First-principles data

Within phonons alone in PBEsol, at 300 K, Ti<sub>2</sub>B<sub>2</sub>C [R-3m] is found to have an electron mean free path at 300 K of 44.2 nm.

Within r2SCAN+rVV10, E-phase TiNiSi is found to have a mean atomic volume of 12.9 Å3/atom. Experiment gives TiNiSi (Pnma) a volume of 13.19 Å³/atom (diffraction).

LaCo2Ge2 [I4/mmm] was studied in r²SCAN, where its mean atomic volume equals 17.4 Å3/atom.

Within PBEsol, SrCd<sub>4</sub> [I4/mmm] is found to have a magnetization M of 0.00 μB/atom.

CaMgSn<sub>2</sub>P<sub>4</sub> [I-4] was studied in HSE06, where its calculated E<sub>g</sub>^dir equals 1.94 eV.

BaSrTi<sub>2</sub>O<sub>6</sub> [R3m] was studied in r2SCAN, of the electrons alone, at long wavelengths, where its n equals 2.319 and its optical anisotropy Δn equals 0.071. Measurements on Ba0.5Sr0.5TiO3 (alloy, Pm-3m) find a refractive index of 2.45 (film, at 470 nm, 298 K).

BaPdSi<sub>3</sub> [I4mm] was studied in r2SCAN with the coupling to phonons, where its r2SCAN Sommerfeld coefficient equals 6.68 mJ/(mol K²).

Li<sub>2</sub>WO<sub>4</sub> [Pnma] was studied in r²SCAN, where its mean atomic volume equals 11.8 Å3/atom. In experiments on Li2WO4 (C2/c), the volume is 10.36 Å³/atom (diffraction).

Within r2SCAN, from the Fermi surface, Na9Sn4 [P63/mmc] is found to have a direction-averaged plasma frequency of 2.74 eV.

Within r2SCANh, Li<sub>2</sub>C<sub>6</sub>I [R3m] is found to have a ΔE<sub>f</sub> of -0.32 eV/atom.

Within rev-vdW-DF2, NaH2S(SeH) [Cc] is found to have a crystal density of 2.06 g/cm³ and a formation energy with respect to competing phases of 26 meV/atom.

Within r2SCAN+rVV10, Cs<sub>2</sub>SnSe<sub>3</sub> [C2/m] is found to have a mean atomic volume of 39.3 Å3/atom. Experiment gives it a volume of 41.20 Å³/atom (diffraction).

Na<sub>2</sub>MgSnS<sub>4</sub> [I-4] was studied in r²SCAN, where its ΔE<sub>f</sub> equals -1.16 eV/atom.

Within isotropic Eliashberg theory in PBEsol, Th<sub>2</sub>Tc<sub>3</sub>Ga [Cmcm] is found to have a T<sub>c</sub> (isotropic Migdal–Eliashberg) of 6.2 K.

Within r²SCAN, SrPdCuAs<sub>2</sub> [I-4m2] is found to have a magnetization M of 0.00 μB/atom.

Within r2SCAN+rVV10, CuHg2S2I [Cmc21] is found to have a ΔE<sub>f</sub> of -0.25 eV/atom.

MgSc<sub>3</sub>O<sub>4</sub> [Pm-3m] was studied in r²SCAN, where its rms Fermi velocity equals 7.06 10⁵ m/s.

YBrF2 [R-3m] was studied in HSE06, where its calculated band-gap energy equals 6.19 eV.

Within r²SCAN, NiPd<sub>4</sub>GaGe<sub>2</sub> [I4/mcm] (no spin) is found to have a crystal density of 10.12 g/cm³, a cohesion energy of 4.38 eV/atom and a density of states at the Fermi level of 0.321 per eV per atom.

K<sub>2</sub>AuBi [Cmcm] (temperature: 600, doping: 19) was studied in r2SCAN's bands with HSE06's correction to the gap (without spin-orbit coupling), where its calculated E<sub>g</sub> of the input bands (negative values indicate overlap) equals 1.45 eV.

Within r²SCAN, C14 ZrAl<sub>2</sub> is found to have a solar absorptance α<sub>s</sub> (flat surface) of 43 %, a plasmonic FOM (−Re ε/Im ε) at 250 nm of 0.35, a R(250 nm) of 53 % and a reflectivity difference ΔR between polarisations at λ = 250 nm of 1 points.

CdTaS<sub>2</sub> [P6<sub>3</sub>/mmc] was studied in r²SCAN, where its charge-current spin polarization P<sub>j</sub> (majority spin positive) equals 0.0 %.

Within r²SCAN, K<sub>3</sub>Ta<sub>3</sub>V<sub>2</sub>O<sub>14</sub> [P31m] is found to have a magnetization M of 0.00 μB/atom.

AgHg<sub>2</sub>PBr<sub>2</sub> [I-42d] was studied in HSE06, where its calculated E<sub>g</sub>^dir equals 1.87 eV.

Na<sub>2</sub>Ag<sub>2</sub>Br<sub>3</sub>Cl [P4/mmm] was studied in r²SCAN, where its ion-clamped dielectric constant equals 3.81, its minimum optical vibrational frequency equals 27 cm-1, its maximum phonon frequency ω<sub>max</sub> at Γ (with NAC) equals 209 cm-1 and its frequency of Ag vibrating in phase with its periodic images equals 56 cm-1.

Rb<sub>2</sub>P<sub>3</sub> [Fmmm] was studied in r²SCAN, where its mean atomic volume equals 32.2 Å3/atom. Experimentally, it has a volume of 31.77 Å³/atom (diffraction).

Within r²SCAN, ZrBeSi [I41md] is found to have a ΔE<sub>f</sub> of -0.78 eV/atom.

Within r²SCAN, TaSi [P2<sub>1</sub>3] is found to have a ΔE<sub>f</sub> of -0.46 eV/atom.

BaHgGe<sub>2</sub>Se<sub>6</sub> [P1] was studied in r²SCAN, where its crystal density equals 5.54 g/cm³, its formation energy with respect to competing phases equals 14 meV/atom and its cohesion energy equals 3.30 eV/atom.

Ta2NbSi [I-4] was studied in r²SCAN, where its ΔE<sub>f</sub> equals -0.46 eV/atom.

Within r2SCAN+rVV10, Ge<sub>3</sub>TeI<sub>2</sub>Br<sub>2</sub> [P-3m1] is found to have a crystal density of 5.11 g/cm³, a formation energy with respect to competing phases of 39 meV/atom and a cohesion energy of 2.87 eV/atom.

NbNi<sub>4</sub> [I4/m] was studied in PBE, where its mean atomic volume equals 12.1 Å3/atom.